Computed values

According to PBE+D3(BJ), Ga8Se5S3 (P3m1) (-1.5% biaxial strain in the (0001) plane) has a unit-cell edge length a of 3.651 angstrom, a cell length c of 31.66 angstrom, a mass density of 4.767 g/cm3, an average nearest-neighbor distance of 2.409 angstrom, a shortest Ga–neighbor distance in the first coordination shell of 2.358 angstrom and a longest center-to-vertex distance in the Ga coordination polyhedron of 2.450 angstrom.
According to GGA-PBEsol, cuprite (cuprous oxide) (ε_biax = -0.75% in the (001) plane) has a total energy per atom referenced to zero strain of 0.232 meV atom⁻¹ and an average in-plane stress (tensile positive) of -0.308 GPa.
At the r²SCAN level, ZrTiSiGe (Pmm2) (+3% uniaxial strain along [100]) shows a DOS within ~0.2 eV of EF of 0.455 states/eV per atom and a mean Fermi speed of 3.931 10⁵ m/s.
At the WC level, FeNi3AgAl3 (P4mm, No. 99) shows a DOS within ~0.2 eV of EF of 0.627 states/eV per atom.
At the GGA-PBEsol level, MnRhGe (P-62m, No. 189) (uniaxially strained by -1% along [1-100]) shows a unit-cell edge length a of 6.433 angstrom, a cell length c of 3.575 angstrom, a mass density of 8.909 g/cm3, an average nearest-neighbor distance of 2.498 angstrom, a shortest Rh–neighbor distance in the first coordination shell of 2.426 angstrom and a longest center-to-vertex distance in the Rh coordination polyhedron of 2.445 angstrom. When unstrained MnRhGe (C22 type, P-62m) is measured, a = 6.55, c = 3.56 Å.
At the PET-MAD-S 1.6 (machine-learned potential) level, cassiterite (tin dioxide) (ε_biax = +1% in the (001) plane) (remark: without LO-TO splitting) shows a highest phonon wavenumber at q = 0 (without LO–TO splitting) of 742 cm⁻¹. Measurements on unstrained SnO2 (rutile, P42/mnm) find a highest zone-centre phonon of 779.2 cm⁻¹ (powder, Raman).
According to SevenNet-l3i5 (machine-learned potential), γ′-tetracobalt nitride (uniaxially strained by +0.8% along [111]) has an average volume per atom of 10.4 Å3/atom.
At the GGA-PBE level, Cu4CoNiSn2 (Amm2, No. 38) (uniaxially strained by +2.4% along [001]) shows a DOS within ~0.2 eV of EF of 0.575 states/eV per atom, a total energy per atom referenced to zero strain of 2.682 meV atom⁻¹ and a stress along the uniaxial loading direction (positive for tension) of 2.725 GPa.